Computed values

orthorhombic intermetallic Ba<sub>2</sub>ZnSn in Imm2, No. 44 by GGA-PBEsol => atomic volume 31.9 Å3/atom
trigonal ordered Ga<sub>0.625</sub>Al<sub>0.375</sub>Se<sub>0.875</sub>S<sub>0.125</sub> in P3m1, No. 156, at 1 gigapascals by r²SCAN+D3(BJ) => calculated minimum direct energy gap 1.271 eV
FeCoO4 in Imm2, on the lattice of FeIrO4 by r²SCAN => magnetization M 0.33 μ_B/atom
tetragonal intermetallic RhNi<sub>3</sub>Cu<sub>4</sub> in I4/mmm, No. 139, at 20 gigapascals by r²SCAN => relative change in volume ΔV/V<sub>0</sub> -8.020 %
IrCo5 in P-62m by HSE12 => calculated E<sub>g</sub> 0.00 eV
Ba2AgNiSb2 in P-6m2 by GAM => formation energy -0.37 eV/atom
monoclinic Sc<sub>6</sub>TeO<sub>4</sub> in C2/m, No. 12 by HISS => calculated E<sub>g</sub> 0.00 eV
trigonal thallium selenide Tl<sub>2</sub>Se in P-3m1, No. 164 by PET-OMAD-S (machine-learned potential) => Hill-averaged shear modulus G<sub>H</sub> 9.28 GPa, Young's modulus E in the Hill approximation 24.15 GPa, elastic stiffness coefficient c<sub>11</sub> 38.23 GPa, elastic stiffness coefficient c<sub>12</sub> 12.12 GPa, elastic stiffness coefficient c<sub>13</sub> 17.36 GPa, elastic stiffness coefficient c<sub>33</sub> 20.17 GPa
K3AsP2 in C2/c, +1.6% uniaxial strain along [100], other dimensions held by GGA-PBEsol => average nearest-neighbour interatomic distance 2.741 angstrom, minimum first-shell coordination distance d<sub>min</sub> of K 3.235 angstrom, first-shell K bond distance (max.) 3.669 angstrom
Mn2CoInN in P4/mmm, -1% biaxial strain in the (001) plane by GGA-PBEsol => D(E) averaged from about 0.2 eV below to about 0.2 eV above E<sub>F</sub> 0.877 states/eV per atom, electron spin polarization in an energy window around E<sub>F</sub> -19.89 %, maximum local spin moment 1.548 μB, E<sub>strain</sub> 3.276 meV atom⁻¹, avg. in-plane stress (+ = tension) -4.765 GPa
hexagonal intermetallic Cu<sub>3</sub>Bi in P6<sub>3</sub>/mmc, No. 194 by GGA-PBEsol => lowest optical-branch frequency at the BZ center (negative for an imaginary mode) 57.13 cm-1
PuAl3 in Pm-3m by MACE-MPA-0 (machine-learned potential) (remark: not the ground state) => incompressibility 76 GPa
monoclinic PNO<sub>2</sub>F<sub>6</sub> in C2/m, No. 12 by rev-vdW-DF2 (remark: doubtful) => harmonic mean of the directional hole effective masses 9.174 m0
orthorhombic manganese oxide MnO<sub>2</sub> in Pnnm, No. 58 by GGA-PBEsol => D(E) averaged from about 0.2 eV below to about 0.2 eV above E<sub>F</sub> 0.244 states/eV per atom, maximum local spin moment 2.423 μB; vs lab value: MnO2 (rutile, P42/mnm): ordered moment = 2.34 μB (for Mn, neutron scattering)
cubic ZrO<sub>2</sub> by GGA-PBEsol => atomic volume 10.8 Å3/atom; vs lab value: volume = 11.34 Å³/atom (diffraction)
NbCo3B2 in P6/mmm by RPA@PBEsol (remark: doubtful: it includes the strain energy of another functional's geometry) => formation energy -0.32 eV/atom
cubic intermetallic LaYAl<sub>2</sub> in Fm-3m, No. 225 by LDA (remark: doubtful: it includes the strain energy of another functional's geometry) => energy relative to the P4/mmm phase 6.88 meV atom⁻¹
monoclinic SiC in Cm, No. 8 by SCAN => D(E) averaged from about 0.4 eV below to about 0.4 eV above E<sub>F</sub> 0.163 states/eV per atom
orthorhombic calcium magnesium titanium oxide CaMgTi<sub>4</sub>O<sub>10</sub> in Amm2, No. 38 by HSE => calculated minimum direct energy gap 4.699 eV, harmonic mean of the directional hole effective masses 2.110 m0
tetragonal lithium cadmium indium selenide LiCd<sub>2</sub>InSe<sub>4</sub> in I-42m, No. 121 by HSE => calculated E<sub>g</sub> 2.10 eV
NiAs-type MgSe by OFR2 => atomic volume 20.0 Å3/atom
PuGa2 in P6/mmm, +0.75% biaxial strain in the (11-20) plane by GGA-PBEsol => strain along the (11-20) plane normal -0.532 %
tetragonal intermetallic Ti<sub>2</sub>Nb<sub>2</sub>IrCu in P4/mmm, No. 123 by HSE => atomic volume 15.8 Å3/atom
cubic intermetallic AgCu<sub>7</sub> in Fm-3m, No. 225 by r²SCAN => D(E) averaged from about 0.2 eV below to about 0.2 eV above E<sub>F</sub> 0.296 states/eV per atom, Hill-averaged shear modulus G<sub>H</sub> 57.76 GPa, Young's modulus E in the Hill approximation 153.7 GPa, elastic stiffness coefficient c<sub>11</sub> 190.4 GPa, elastic stiffness coefficient c<sub>12</sub> 131.8 GPa, elastic stiffness coefficient c<sub>44</sub> 90.81 GPa